Mn2CrSbO6 (R3); DFT-r2SCAN (remark: the magnetic order is undecided); maximum local moment m$_{max}$ 4.11 Bohr magnetons; saturation magnetization 0.00 T; energy gain of the FM state over the most stable alternative spin configuration -48 meV per magnetic atom [experiment: Mn2CrSbO6 (P21/c): ordered moment 4.8 μB (for Mn, 2 K, neutron powder diffraction)]
CsCrO3F (Cc); DFT-r2SCAN; formation energy -2.21 eV per atom
tetragonal AgAu$_5$Si (silver gold silicide) (No. 123); rev-vdW-DF2; magnetization M 0.00 μ_B/atom
rhombohedral DyMg$_2$Cr$_3$S$_8$ (dysprosium magnesium chromium sulfide) (No. 166); DFT-r2SCAN (remark: 4f moments left out); maximum local moment m$_{max}$ 2.80 Bohr magnetons; saturation magnetization 0.00 T; energy gain of the FM state over the most stable alternative spin configuration -3 meV per magnetic atom
stage-1 LiC$_6$, wavelength: 633, thickness: 10; DFT-r2SCAN; minimum plasma energy over polarizations 2.79 eV; plasma frequency anisotropy ω$_p$,mid/ω$_p$,max along the principal axes 1; transparency bandwidth above the lowest plasmon energy 0.15 eV; optical reflectivity at a wavelength of 633 nm 63 %; Q$_{LSP}$ (−ε′/ε″) at 633 nm 9.61; CIE L* 82
inverse spinel Ga$_2$FeO$_4$ (No. 74), start: HSE06; DFT (HSE06); bandgap of the HSE06 calculation used as input to G0W0 1.28 eV
cubic ordered SrSe$_{0.25}$S$_{0.75}$ (No. 221); DFT-HSE06; calculated lowest direct bandgap 3.36 eV; bandgap calculated with spin–orbit coupling (SOC) 3.28 eV; theoretical density 3.84 g/cm3; energy above the convex hull of competing phases 11 meV atom⁻¹
Co3Sn4 (C2/m); DFT-r2SCAN; plasma frequency anisotropy ω$_p$,mid/ω$_p$,max along the principal axes 0.68; solar absorption efficiency of a flat surface 45 %; light transmittance τ$_v$ of a layer of thickness 200 nm under daylight illumination 0.00 %; Q$_{LSP}$ (−ε′/ε″) at 555 nm 0.00; optical reflectivity at a wavelength of 555 nm 49 %; reflectivity difference ΔR between polarisations at λ = 555 nm 6 points
SbTeSe3 (P21/m); r²SCAN+rVV10; bulk elastic modulus 29 GPa
Nb6Si5 (Ibam); DFT-r2SCAN; plasma frequency anisotropy ω$_p$,mid/ω$_p$,max along the principal axes 0.85; solar absorption efficiency of a flat surface 43 %; light transmittance τ$_v$ of a layer of thickness 10 nm under daylight illumination 22.1 %; Q$_{LSP}$ (−ε′/ε″) at 555 nm 0.00; optical reflectivity at a wavelength of 555 nm 50 %; reflectivity difference ΔR between polarisations at λ = 555 nm 5 points
Ca3TmRh8 (R3m); DFT-r2SCAN; cell volume per atom 17.4 A^3/atom
tetragonal intermetallic Sm$_2$Cu$_2$Cd (No. 127), (211) facet; DFT-r2SCAN; workfunction 3.28 eV